Simulation summary

formula; symmetry; case; experiment; theory; remark; result
SiO2(100) slab; I41/amd, no. 141; film 3.5 angstroms in thickness; bulk SiO2 (P42/mnm): optical gap 8.75 eV (single crystal, 290 K, optical absorption threshold); LDA; -; calculated lowest direct bandgap 5.186 eV
In4GaAs5; Cm; neutral As vacancy (next to 1 Ga and 3 In), 30-atom cell, from the pure elements; -; WC; doubtful: it includes the strain energy of another functional's geometry; formation energy E_f 2.7 eV
W3ZrS8; P-6m2; Cl substituting for S (site 1 of 4), 1 in 24; -; MACE-MPA-0 (machine-learned potential); doubtful: it includes the strain energy of another functional's geometry; substitution energy 0.6 eV
cobalt nickel silicide Co2NiSi6; C2/m, no. 12; H_{i}^0 center, 36-atom supercell, referenced to the pure elements; -; PBE; -; formation energy E_f 1.0 eV
PtIr2Au3; P4mm; -; -; LDA; -; "ρ 20.95 g cm⁻³; mean nearest-neighbour distance 2.715 Å; unit-cell parameter a 2.766 Å; c 12.13 Å; avg. distance from Ir to its 12 NNs 2.729 Å"
Pt-Sn compound PtSn4; Ccce, no. 68; -; -; WC; -; electronic density of states near the Fermi level (within about 0.2 eV) 0.340 states/eV per atom
magnesium zinc oxide Mg2ZnO3; Immm, no. 71; (001) surface, film 13.6 angstroms in thickness; -; PW91; -; CBM depth below vacuum 2.6 eV
Bi2Sb4Te9; -; two-dimensional structure; -; PBE+D3(BJ); -; ionisation energy 5.1 eV
InGa2Al2As5; R3m; Sn substituting for Ga (site 1 of 2), 25% Sn; -; PBE; doubtful; "net spin magnetisation per cell 0.361 μ_B; largest local magnetic moment (spin contribution) 0.093 μ_B"
Cu3Sn; P63/mmc; (0001) surface, 8.4 Å film; -; PBEsol; -; E_surf 1.1 J/m²
Co-Al-Fe compound Co2AlFe; P4/mmm, no. 123; -; -; PBE; -; bulk elastic modulus 186 GPa
KAlMo2O8; P-3m1; (10-10) surface, 9.7 Å film; -; HSE06@PBE; -; calculated band gap Eg 2.1 eV
titanium iridium silicide TiIrSi2; Pmc21, no. 26; (010) surface, film 9.3 angstroms in thickness; -; LDA+SOC; doubtful: it includes the strain energy of another functional's geometry; E_surf 2.0 J/m²
zinc-blende SiGe; F-43m, no. 216; H_{i}^0 center, 54 atoms per supercell; -; PBE; -; largest host-atom relaxation distance 0.474 Å
gold antimonide Au5Sb; R32, no. 155; Pb_{Sb} center, 1 in every 4 substituted; -; PBEsol; -; "unit-cell parameter a 5.175 Å; c 14.14 Å; doped-site bond distance d_avg, averaged over the 12 nearest neighbours 2.996 Å; change in average atomic volume 0.494 %"
barium phosphide Ba3P4; Cc, no. 9; La_{Ba} center (site 2 of 2), 1 in every 12 substituted; -; r²SCAN; -; "unit-cell parameter a 6.106 Å; b lattice parameter 18.20 Å; c 8.099 Å; doped-site bond distance d_avg, averaged over the 8 nearest neighbours 3.169 Å; change in average atomic volume -2.002 %"